1T-TaS2, +3.6% uniaxial strain along [11-20] by HSE06+D3(BJ) → volume per atom 18.4 Å³/atom; vs measured: unstrained TaS2 (Fmm2): volume = 35.06 Å³/atom (diffraction)
LiZrNO (space group P-6m2) by rMS-RPBEl → volume per atom 12.4 Å³/atom
KSeO4 (space group P-1, No. 2) by HSE06 hybrid DFT → volume per atom 18.3 Å³/atom
Sc3As2Bi (space group P-3m1, No. 164) by r2SCAN meta-GGA → volume per atom 22.5 Å³/atom
In2PtCa (space group Cmcm, No. 63) by SG4 → volume per atom 22.2 Å³/atom
BaAl2O4 (space group P6322), +0.75% uniaxial strain along [1-100] by r²SCAN+rVV10 → volume per atom 14.8 Å³/atom; vs measured: unstrained BaAl2O4 (P6322): volume = 14.82 Å³/atom (diffraction)
Hf4CN3 (space group Cmmm, No. 65) by DFT-LDA → volume per atom 11.4 Å³/atom
ThSe2Cl2 (space group C2/m, No. 12), +1.5% biaxial strain in the (001) plane by HSE06+D3(BJ) → volume per atom 28.5 Å³/atom